DFT results

At the r2SCAN level, rutile-type cobalt fluoride shows an elastic constant C33 of 216 GPa, an elastic constant C44 of 37.3 GPa and an elastic constant C66 of 92.8 GPa. According to RPBE, zircon-type terbium orthophosphate has an elastic constant C33 of 330 GPa, an elastic constant C44 of 61.7 GPa and an elastic constant C66 of 17.1 GPa. At the PBE+D3 level, rock salt ytterbium monosulfide shows an elastic constant C33 of 193 GPa, an elastic constant C44 of 39.5 GPa and an elastic constant C66 of 39.5 GPa. At the PBE+D3 level, HgIn₂Te₄ (I-42m) shows an elastic constant C33 of 39.2 GPa, an elastic constant C44 of 19.1 GPa and an elastic constant C66 of 25.1 GPa. In the lab, it shows a C33 of 44.7 GPa (defect stannite, single crystal, ultrasonic pulse superposition), a C44 of 21.4 GPa (defect stannite, single crystal, 77 K or room temperature, ultrasonic pulse superposition) and a C66 of 24.1 GPa (defect stannite, single crystal, 77 K or room temperature, ultrasonic pulse superposition). At the PBE+D3 level, B2 YMg (Pm-3m) shows an elastic constant C33 of 53.9 GPa, an elastic constant C44 of 41.2 GPa and an elastic constant C66 of 41.2 GPa. Experimentally, it has a C44 of 39 GPa. According to HSEsol, ω-tungsten diboride has an elastic constant C33 of 797 GPa, an elastic constant C44 of 262 GPa and an elastic constant C66 of 252 GPa. At the revPBE+D3 level, spinel zinc gallate shows an elastic constant C33 of 238 GPa, an elastic constant C44 of 107 GPa and an elastic constant C66 of 107 GPa. At the AM05 level, rock salt lithium chloride shows an elastic constant C33 of 53.3 GPa, an elastic constant C44 of 24.4 GPa and an elastic constant C66 of 24.4 GPa. Experimentally, it has a C44 of 24.95 GPa (B1, single crystal, 298 K, adiabatic). According to vdW-DF2, rutile germania (P4₂/mnm) has an elastic constant C33 of 430 GPa, an elastic constant C44 of 113 GPa and an elastic constant C66 of 202 GPa. Measurements on GeO2 (P42/mnm) find a C33 of 599.4 GPa (single crystal, ultrasonics), a C44 of 161.5 GPa (rutile structure, 298 K) and a C66 of 258.4 GPa (rutile structure, 298 K). At the revTPSS level, β-K2SO4-type thallium(I) selenate (remark: it relaxed far from the starting structure) shows an elastic constant C33 of 28.2 GPa, an elastic constant C44 of 5.3 GPa and an elastic constant C66 of 6.4 GPa. At the AM05 level, niobium triselenide (NbSe₃) (P2₁/m) shows an elastic constant C33 of 79.0 GPa, an elastic constant C44 of 31.0 GPa and an elastic constant C66 of 4.8 GPa. According to RPBE, A15 triniobium tin (Pm-3n) has an elastic constant C33 of 203 GPa, an elastic constant C44 of 22.8 GPa and an elastic constant C66 of 22.8 GPa. When Nb3Sn (Pm-3n) is measured, the C44 is 39.6 GPa (300 K).